Simulation summary

rVV10 predicts that gray As in R-3m (at 0.5 GPa) has a cell volume per atom of 23.5 A^3/atom. Experiment gives As (R-3m) at ambient pressure a volume of 21.53 Å³/atom (diffraction).
PBEsol predicts that Ir3Pt5 in No. 123 has a cell volume per atom of 14.7 A^3/atom.
PBEsol gives wolframite InTaO4 (biaxially strained by -2% in the (010) plane) a cell volume per atom of 11.9 A^3/atom. In the lab, unstrained InTaO4 (P2/c) shows a volume of 11.98 Å³/atom (diffraction).
r²SCAN+SOC predicts that MgYRh2Si2 in No. 164 has a cell volume per atom of 16.8 A^3/atom.
PET-OMAD-S (machine-learned potential) gives Sc2O3 in No. 61 (biaxially strained by +1.2% in the (100) plane) a cell volume per atom of 11.5 A^3/atom. Experimentally, unstrained Sc2O3 (Ia-3) has a volume of 11.96 Å³/atom (diffraction).
PET-OMat-S (machine-learned potential) predicts that In4GaP3As2 in No. 44 (biaxially strained by -1% in the (001) plane) has a cell volume per atom of 26.1 A^3/atom.
PBEsol predicts that V8Au in I4/mmm (+2% uniaxial strain along [001]) has a cell volume per atom of 13.5 A^3/atom.
PET-OMat-S (machine-learned potential) gives Mn2MoN in R3m a cell volume per atom of 10.7 A^3/atom.
r²SCAN+rVV10 predicts that CdCl2-type CoCl2 in No. 166 has a cell volume per atom of 20.4 A^3/atom. When it is measured, the volume is 21.09 Å³/atom (diffraction).
PBEsol gives Rb2K2ZnP2 in No. 166 a cell volume per atom of 35.2 A^3/atom.
PBEsol gives Ni3Sb in No. 194 a cell volume per atom of 12.4 A^3/atom. When Ni3Sb (Pmmn) is measured, the volume is 13.02 Å³/atom (diffraction).
PBEsol predicts that Ni7AuSn8 in No. 164 has a cell volume per atom of 17.4 A^3/atom.
PBEsol predicts that Y2TeS in R-3m has a cell volume per atom of 24.1 A^3/atom.
PBEsol gives CdCu2O3 in No. 65 a cell volume per atom of 11.5 A^3/atom.
MACE-MPA-0 (machine-learned potential) gives Mo3IrPtAl3 in No. 143 (P3 ordering, 50% unlike pairs) a cell volume per atom of 15.0 A^3/atom.
SG4 predicts that NaF5 in I41/amd has a cell volume per atom of 13.9 A^3/atom.
PBEsol gives SrPtSbAs in No. 11 a cell volume per atom of 24.1 A^3/atom.
HSE06 predicts that K2CdGeSe4 in No. 82 has a cell volume per atom of 31.4 A^3/atom.
PBEsol gives MoWRu2Ni4Si10 in No. 5 a cell volume per atom of 14.1 A^3/atom.
r²SCAN+D3(BJ) predicts that SiCl4 in No. 217 (pressure: 0.5 GPa) has a cell volume per atom of 29.9 A^3/atom.
r2SCAN predicts that MgHgZn2Te4 in Ama2 has a cell volume per atom of 31.5 A^3/atom.
PET-OMat-S (machine-learned potential) predicts that Hf2Ir2Co2InPb in P-4m2 has a cell volume per atom of 17.3 A^3/atom.
r2SCAN predicts that Ni3InSnS2 in No. 166 (biaxially strained by -0.75% in the (0001) plane) has a cell volume per atom of 15.9 A^3/atom.
PBEsol predicts that Zn2Cd2S2SeTe in No. 5 has a cell volume per atom of 24.7 A^3/atom.